DFT results

Measurements on Ag3PS4 (Pmn21) find a band gap of 2.43 eV (powder, diffuse reflectance). Calculations on Ag$_3$PS$_4$ in Pmn2$_1$, no. 31 with PBEsol yield a theoretical band gap of 1.02 eV.
With GW (G0W0 from HSE06), we obtain for In8P7Sb in P-4m2 (on the lattice of In8As7Sb) a theoretical band gap of 0.53 eV.